Computed values

MACE-MPA-0 (machine-learned potential) run on Lu2AuZn (Pm) finished: bulk modulus = 70 GPa
GGA-PBEsol run on SrRu₂O₆ (P3̄1m, no. 162), +1.6% biaxial strain in the (10-10) plane finished: volume = 13.7 Å³/atom
SevenNet-0+D3(BJ) (machine-learned potential) run on KRb₃Sr₄Bi₄ (I4mm, no. 107), +2.4% biaxial strain in the (001) plane (remark: doubtful: it relaxed to a cell whose proportions differ from the given one's by over 8%) finished: lowest optical phonon at the zone centre (negative if imaginary) = 14.78 cm⁻¹
MS-B86bl run on GdScO₂ (R3̄m, no. 166) finished: energy of formation = -2.78 eV/atom
r2SCAN+D3(BJ) run on InNbO₄ (Cmmm, no. 65) finished: volume = 12.3 Å³/atom; vs measured: InNbO4 (P2/c): volume 11.96 Å³/atom (diffraction)
HISS+SOC run on Ga₃Al₄Sb₇ (R3m, no. 160) finished: theoretical band gap = 1.20 eV
GGA-PBEsol run on AgCu2Al (P4/mmm) finished: lowest optical phonon at the zone centre (negative if imaginary) = 90.48 cm⁻¹
HSE12s run on Hf2CuNi (Amm2) finished: density of states within about 0.2 eV of the Fermi level = 0.739 states/eV per atom, mean Fermi velocity = 2.652 10⁵ m/s
LDA (VWN) run on Ti2Se3 (R-3c) finished: density of states within about 0.2 eV of the Fermi level = 0.806 states/eV per atom
MN12-SX run on GaPOSe₃ (P1, no. 1) finished: theoretical band gap = 3.10 eV
GGA-PBEsol run on RbNaS (P4/nmm, no. 129), -0.5% uniaxial strain along [001] finished: lowest optical phonon at the zone centre (negative if imaginary) = 65.27 cm⁻¹, mean lattice thermal conductivity at 300 K = 1.524 W/(m K), lattice thermal conductivity across the c axis at 300 K = 1.637 W/(m K), lattice thermal conductivity along the c axis at 300 K = 1.296 W/(m K), mean lattice thermal conductivity at 300 K with a single isotope of each element = 1.527 W/(m K)
HISS run on CaInSn₄ (C2/m, no. 12) (remark: doubtful: it relaxed to a cell whose proportions differ from the given one's by over 8%) finished: volume = 28.0 Å³/atom